First-principles data

compound & space group & case & functional & remark & result & measured \\
\hline
Nb2WRuN3 & Imm2, #44 & (100)-oriented surface, 10.5 Å film & PET-MAD-S 1.6 (machine-learned potential) & - & surface formation energy 1.76 J m-2 & - \\
Ta$_4$NbHfSi$_{12}$ & #23 & - & SevenNet-l3i5 (machine-learned potential) & - & G$_{VRH}$ 85.38 GPa; Hill Young's modulus E$_H$ 221.4 GPa; highest zone-center phonon frequency of the computed cell 392.7 cm-1; enthalpy of mixing ΔH$_{mix}$ from the C222 end members HfTa$_2$Si$_6$ and NbTa$_2$Si$_6$ -0.192 meV per atom; Voigt-Reuss-Hill Poisson ratio ν$_{VRH}$ 0.296; polycrystalline P-wave velocity 5.985 km s⁻¹ & - \\
LiBr & - & (001) film, about 14 Å thick, with Ag for the outermost Li & DFT-PBE & - & electron affinity (EA) 3.48 eV & - \\
SnSi4C & P3m1 & neutral Si vacancy (next to 3 C and 1 Si), under -1.6% of biaxial strain in the (0001) plane (on the ordered crystal's own axes), 24-atom cell, from the pure elements & LAK & doubtful: it includes the strain energy of another functional's geometry & ΔE$_f$ -1.09 eV & - \\
cubic CaF$_2$ & - & neutral Cu$_\text{i}$ center, 24-atom cell & DFT-PBE & - & calculated widest gap in the density of states around E$_F$ 1.813 eV; calculated HOMO-LUMO gap 0.307 eV & undoped CaF2 (Fm-3m): band gap 11.6 eV \\
TiO$_2$ & #180 & - & DFT-PBE & - & volume 20.2 Å³/atom & TiO2 (P42/mnm): volume 10.41 Å³/atom (diffraction) \\
InAgRbCsBr$_6$ & #216 & - & DFT-PBE & doubtful: it includes the strain energy of another functional's geometry & enthalpy of mixing ΔH$_{mix}$ from the Fm-3m end members Cs$_2$AgInBr$_6$ and Rb$_2$AgInBr$_6$ 0.380 meV per atom & - \\
GeSi$_2$N$_4$ & #6 & Al$_\text{Si}$ center (site 3 of 4), 1 in 8 & DFT-PBE & - & a-axis lattice constant 7.838 angstrom; unit cell dimension b 2.998 angstrom; lattice constant c 7.878 angstrom; ⟨d⟩ from the doped site to its 4 NNs 1.857 angstrom; volume change per atom 1.697 % & - \\
rock-salt BaS & Fm-3m & (110) surface, 6.8 Å film & DFT-r2SCAN & - & calculated band gap 1.51 eV & bulk BaS (rock salt, Fm-3m): band gap 3.78 eV (indirect) \\
BiSbSe$_2$Te & - & 2D sheet & DFT-PBE & - & ΔE$_{mix}$ vs. isostructural 2D Bi$_2$Se$_2$Te and 2D Sb$_2$Se$_2$Te 0.958 meV per atom & - \\
Ti$_2$ZrHfO$_8$ & #6 & - & DFT-PBEsol & - & density 3.721 g/cm³; average distance from each atom to its closest neighbor 1.892 angstrom; a-axis lattice constant 6.125 angstrom; unit cell dimension b 3.851 angstrom; lattice constant c 9.337 angstrom; lattice angle β of the conventional cell 90.02 ° & - \\
CSi$_3$ & #160 & (11-20) slab, 6.8 Å film & DFT-PBEsol & - & electron work function 4.71 eV & - \\
In$_2$BAs$_3$ & #44 & - & DFT-r2SCAN & - & formation energy -0.11 eV atom⁻¹ & - \\
Al$_2$NiCu$_5$ & #224 & - & PET-OMat-S (machine-learned potential) & - & B$_0$ 142 GPa & - \\
KO$_3$Cl phase II & - & (11-20) slab, 5.7 Å film & DFT-PBE & - & ionisation energy 6.59 eV & - \\
BiTlSe$_2$ & #166 & - & DFT-PBEsol & - & a-axis lattice constant 4.241 angstrom; lattice constant c 22.18 angstrom & a = 4.24, c = 22.33 Å (rhombohedral) \\
Cu$_5$Ni & - & (010) surface slab, about 11 Å thick, with Ag for the outermost Cu & WC & - & average DOS within approximately ±0.2 eV of the Fermi level 0.387 states/eV per atom & - \\
BaAg2TiSe4 & I222 & (001) surface, 8.4 Å film & DFT-PBEsol & - & electron affinity (EA) 4.36 eV & - \\
SnTiS$_4$ & #164 & neutral V$_\text{S}$ center (next to 3 Ti), under -1.2% of biaxial strain in the (0001) plane, 24-atom cell & DFT-HSE06 & - & calculated widest gap in the density of states around E$_F$ 0.372 eV; calculated HOMO-LUMO gap 0.000 eV; net spin magnetic moment per cell 2 μ_B; max. atomic spin moment m$_s$ 0.631 μ_B & - \\
Ir$_2$MgSi & #225 & (110) slab, 8.4 Å film & DFT (LDA) & - & electron work function 4.76 eV & - \\
MgSiO$_3$ & #12 & neutral V$_\text{Si}$ center, 30-atom cell & DFT-PBEsol & - & max. atomic spin moment m$_s$ 0.263 μ_B & - \\
AlInAsSb & #160 & - & DFT-HSE06 & - & calculated widest gap in the density of states around E$_F$ 0.678 eV; calculated HOMO-LUMO gap 0.678 eV & - \\
Al$_2$GaInO$_6$ & #146 & neutral Al$_\text{In}$ center, 40-atom cell & HSE06@PBE & - & calculated widest gap in the density of states around E$_F$ 4.930 eV; calculated HOMO-LUMO gap 4.930 eV & - \\
V2CoNiSi2 & R3m & neutral V-on-Si antisite (next to 1 Co and 3 Ni), 24-atom cell, from the pure elements & LAK & doubtful: it includes the strain energy of another functional's geometry & ΔE$_f$ 2.32 eV & - \\
MoCrB8 & C2/m & - & DFT-PBE & - & a-axis lattice constant 7.464 angstrom; unit cell dimension b 2.912 angstrom; lattice constant c 7.441 angstrom & - \\
RuMgO$_3$ & #161 & - & DFT-PBE & - & density 5.434 g/cm³; average distance from each atom to its closest neighbor 1.998 angstrom; a-axis lattice constant 5.151 angstrom; lattice constant c 13.84 angstrom; mean bond length at the Mg site for 6-fold coordination 2.110 angstrom & - \\
SnTaSe$_4$ & #10 & neutral Sn$_\text{i}$ center, 24-atom cell, from the pure elements & DFT (LDA) & doubtful: it includes the strain energy of another functional's geometry & ΔE$_f$ 0.20 eV & - \\
Sn$_3$Ge$_2$ & #127 & (100) slab, 8.0 Å film & WC & - & calculated band gap 0.00 eV & - \\
GaN & - & neutral V$_\text{N}$ center, 36-atom cell & DFT-PBE & doubtful & net spin magnetic moment per cell 0.479 μ_B; max. atomic spin moment m$_s$ 0.040 μ_B & - \\
BiSbSeTe$_2$ & #160 & - & PBE+D3(BJ) & - & lowest zone-center optical phonon frequency (negative if imaginary) 44.86 cm-1 & - \\
S-phase Al$_2$CuMg & - & (001) slab, 14.1 Å film & rev-vdW-DF2 & - & average DOS within approximately ±0.2 eV of the Fermi level 0.371 states/eV per atom & - \\
Y3In3AlGaN8 & Cm & - & DFT-PBE & - & formation energy -0.80 eV atom⁻¹ & - \\